First-principles data

We ran r2SCAN+U on CoTcO3 [Fddd, no. 70] and found that its largest atomic magnetic moment is 2.55 Bohr magnetons, its saturation magnetization is 0.00 T and its FM stabilisation energy against the most favourable competing order is -166 meV per magnetic atom. When H4P3O3Cl7 [P1, no. 1] is calculated with r2SCAN+rVV10, the ρ is 1.93 g/cm³, the energy relative to competing phases is 103 meV/atom and the crystal binding energy relative to isolated atoms is 3.19 eV/atom. When SiO2 [I-42d] is calculated with LDA, the atomic volume is 10.9 Å³ per atom. As measured, SiO2 (P3121) has a volume of 12.62 Å³/atom (diffraction). When V4C2N [C2, no. 5] is calculated with r²SCAN, the ρ is 5.84 g/cm³, the energy relative to competing phases is 35 meV/atom, the crystal binding energy relative to isolated atoms is 6.35 eV/atom and the density of states at the Fermi level is 0.50 per eV per atom. When sodium sulfide [P-62m, no. 189] is calculated with r²SCAN, the atomic volume is 20.9 Å³ per atom. In experiments on Na2S (Fm-3m), the volume is 23.39 Å³/atom (diffraction). When Cs3SbS4 [Pnma] is calculated with r2SCAN+rVV10, the ρ is 3.77 g/cm³, the energy relative to competing phases is -70 meV/atom and the crystal binding energy relative to isolated atoms is 3.31 eV/atom. When Cs4Rb3Ni2F11 [I4/mmm, no. 139] is calculated with r²SCAN, the atomic volume is 19.8 Å³ per atom. When LaPt3Cu2 [P6/mmm, no. 191] is calculated with r²SCAN, the net spin moment is 0.00 μ_B/atom.